DFT results

Crystal & Symmetry & System & Functional & Remark & Result & measured \\
\hline
TiMnCo2 & P4/mmm & - & r2SCAN & doubtful & formation energy from the elements -0.4 eV atom⁻¹ & - \\
Au12Zn3Cu & Im-3m & -2.4% biaxial strain in the (001) plane & PET-OMAD-S (machine-learned potential) & - & volume 16 Å^3/atom & - \\
Pb2Hg3SeTe4 & Immm & - & r2SCAN & - & volume 30 Å^3/atom & - \\
Mg4In3Ge & P4/mmm & - & MS1 & - & volume 22 Å^3/atom & - \\
pyrite-type lead(IV) oxide & - & - & LDA & - & Hill shear modulus 60.79 GPa; polycrystalline Young's modulus (Hill) 161.0 GPa; C11 218.3 GPa; C12 120.2 GPa; C44 70.16 GPa; Poisson's ratio (Voigt–Reuss–Hill average) 0.325 & - \\
ScInCr2O8 & P-3m1 & - & PBEsol & - & formation energy from the elements -2.1 eV atom⁻¹ & - \\
Ti5MoFe6 & Immm & +2.4% uniaxial strain along [100] & SevenNet-0 (machine-learned potential) & doubtful: it relaxed to a cell whose proportions differ from the given one's by over 8% & strain-induced change in total energy 2.748 meV/atom; uniaxial stress (+ tensile, − compressive) 3.229 GPa & - \\
Hf2Al & I4/mmm & - & LDA & - & calculated energy band gap 0.0 eV & - \\
AlBiTe & Pnma & - & r2SCAN & - & formation energy from the elements -0.3 eV atom⁻¹ & - \\
MnFe5Al4 & P4/mmm & - & PBEsol+DMFT & - & long-time d-shell moment in the paramagnet (maximum over sites) 1.874 μ_B; largest instantaneous d-shell magnetic moment 2.576 μ_B & - \\
Ni3Pt4Cu & P4/mmm & - & PBEsol & - & C13 201.5 GPa; C33 296.4 GPa; C44 127.2 GPa; largest atomic spin magnetic moment 0.722 μ_B; Poisson's ratio (Voigt–Reuss–Hill average) 0.327; longitudinal sound velocity v_l (polycrystalline) 4.779 km/s & - \\
La2Se2HF & P-6m2 & - & PBEsol & - & volume 20 Å^3/atom & - \\
ZrPd2In5 & I4/mmm & - & rMS-RPBEl & doubtful: it includes the strain energy of another functional's geometry & formation energy from the elements -0.4 eV atom⁻¹ & - \\
MoPdGe2Si2 & R-3m & - & LDA & - & near-Fermi-level density of states (DOS, window half-width ≈ 0.2 eV) 0.567 states/eV per atom & - \\
WSnSe4 & Cm & - & HSE06 & - & near-Fermi-level density of states (DOS, window half-width ≈ 0.2 eV) 0.274 states/eV per atom & - \\
hexagonal diamond Si & P63/mmc & +0.75% shear strain between [0001] and [1-100] & HSE06 & - & calculated energy band gap 1.0 eV & unstrained Si (4-layer polytype, P63/mmc): band gap 1.2 eV (optical transmission) \\
Cs2TeO2F4 & I4/mmm & - & HSE06 & - & calculated density 4.122 g/cm3 & - \\
Co4CuPt3 & Cm & - & MACE-MPA-0 (machine-learned potential) & without LO-TO splitting & highest-frequency Γ mode without LO–TO splitting 257 cm⁻¹ & - \\
LaAg2GeSb & P4/nmm & - & PBEsol & - & formation energy from the elements -0.5 eV atom⁻¹ & - \\
Ti4CrMoPt2 & P4/mmm & - & AM05 & doubtful: it includes the strain energy of another functional's geometry & formation energy from the elements -0.6 eV atom⁻¹ & - \\
Pb4HgS3Se2 & I4mm & - & mTASK & - & near-Fermi-level density of states (DOS, window half-width ≈ 0.2 eV) 0.033 states/eV per atom & - \\
CuAgHgSiS4 & I-4 & - & HSE06 & - & formation energy from the elements -0.5 eV atom⁻¹ & - \\
RbYbSe2 & R-3m & +1% biaxial strain in the (0001) plane & HSE06 & doubtful: two programs disagree under PBEsol & volume 30 Å^3/atom & - \\
scheelite-type zirconium orthogermanate & - & +2.25% shear strain between [100] and [001] & HSE06 & - & calculated smallest valence-to-conduction band gap at the same k-point 5.979 eV; strain-induced change in total energy 1.346 meV/atom; τ 1.843 GPa & - \\